{"compound": "Ca3TiCAs2", "space_group": "P-6m2", "system": "under 4 GPa pressure", "method": "DFT (PBE)", "remark": "not the ground state", "density of states N(E) averaged over approximately E_F ± 0.2 eV [states/eV per atom]": 0.549, "electron spin polarization in an energy window around E_F [%]": 3.81, "largest local spin magnetic moment μ_spin [Bohr magnetons]": 0.513}
{"compound": "Mn5B2Si", "space_group": "I4/mcm", "method": "vdW-DF", "net magnetization [Bohr magnetons per atom]": 1.02, "measured": "saturation moment per atom 0.7662 μB (polycrystal, 5 K, SQUID magnetometry)"}